DFT results

Formula  Space group  Case  Method  Mean atomic volume [Å³/atom]  experimental value
AuAlO3  C2/c  -  PBE  12  -
YAlTaNbO8  P2, #3  -  MACE-MPA-0 (machine-learned potential)  12  -
Se  C2/m  at 4.5 GPa  PET-OMAD-S (machine-learned potential)  21  Se (P21/c) at ambient pressure: volume = 29.25 Å³/atom (150 K, diffraction)
Ge8SSe4Te3  Pm, #6  -  rev-vdW-DF2  25  -
IrCu5Al6  Pmmm, #47  -  r²SCAN  13  -
HfZr2SiO8  P-4m2, #115  -  PBE  11  -
LiInF4  R-3m, #166  -  PET-MAD-S 1.6+D3(BJ) (machine-learned potential)  11  LiInF4 (Pbcn): volume = 11.54 Å³/atom (diffraction)
BaLa2ZrO6  P21/c, #14  -  SevenNet-0+D3(BJ) (machine-learned potential)  17  -
Mo3Zr2N5  R-3m  -  LDA  10  -
trigonal barium silicide  -  -  MACE-MPA-0 (machine-learned potential)  26  volume = 25.20 Å³/atom (diffraction)
Pb2Zn5STe6  R3m, #160  -  SevenNet-0+D3(BJ) (machine-learned potential)  31  -
Cd2AsCl  P3m1  at 1.5 GPa  PET-OMat-S (machine-learned potential)  29  -